DFT results

Ta2V3Mn (R-3m) by r2SCAN+rVV10 -> average volume per atom 14.3 A^3/atom
In5B2AsSb6 (R3m) by PET-OMat-S (machine-learned potential) -> average volume per atom 30.0 A^3/atom
cubic CaCu4In (F-43m, no. 216) by MACE-MPA-0 (machine-learned potential) -> average volume per atom 16.1 A^3/atom
AgInSe2 (R-3m), -1.5% biaxial strain in the (11-20) plane by r2SCAN -> average volume per atom 22.2 A^3/atom [expt.: unstrained AgInSe2 (I-42d): volume = 27.00 Å³/atom (diffraction)]